Calculated properties

1. β-HGaO<sub>2</sub> in Pmn2<sub>1</sub>, #31, under biaxial strain of -1% in the (001) plane: PET-OMat-S (machine-learned potential) average volume per atom 8.2 A^3/atom [measured: unstrained HGaO2 (Pnma): volume 8.21 Å³/atom (303 K, diffraction)]
2. tetragonal indium aluminum phosphide (In<sub>5</sub>AlP<sub>6</sub>) in P-4m2, #115: PBEsol E<sub>form</sub> -0.26 eV/atom
3. HfTlAlAs2 in P-4m2: PET-OMAD-S (machine-learned potential) average volume per atom 25.9 A^3/atom
4. Ta4NbWCN5 in Pm, +0.75% uniaxial strain along [010]: PBE DOS within ~0.4 eV of E<sub>F</sub> 0.149 states/eV per atom, strain energy E<sub>s</sub> 1.154 meV atom⁻¹, σ<sub>uniaxial</sub> (tensile > 0) 4.408 GPa